GeP [P63/mmc] by r2SCAN → magnetic moment 0.0 Bohr magnetons per atom
Y3TlN [Pm-3m], (100) surface by r2SCAN → γ_surf 1.1 J/m^2
beta-HgS, vacancy on the S sublattice by a hydrogen-like model (on r²SCAN+rVV10's band mass) (remark: a hydrogen-like estimate) → ΔE between deepest V_anion level and nearest band edge (HSE06) 0.01 eV, depth of the defect donor level from the conduction band edge (HSE06 hybrid functional) 0.00 eV
As2Ga3LiTe2 [P-4m2] by r²SCAN+rVV10 → crystallographic density Dx 5.04 g cm⁻³, formation energy ΔEcp relative to the most competing phases 25 meV/atom, cohesive energy Ec 3.28 eV atom⁻¹
Ca8CoNb8NiO24 [P-1], no spin by r2SCAN → crystallographic density Dx 5.18 g cm⁻³, cohesive energy Ec 6.24 eV atom⁻¹, density of states at the Fermi level 0.217 per eV per atom
rocksaline MgMoN2 by r2SCAN → volume 10 Å³/atom; vs expt.: volume = 9.68 Å³/atom (298 K, diffraction)
MoPdTi2 [P4/mmm] by r²SCAN+rVV10 → ΔEf -0.4 eV atom⁻¹
NTi2 (001) [Cmcm], another cut by PBEsol → vacuum work function 3.8 eV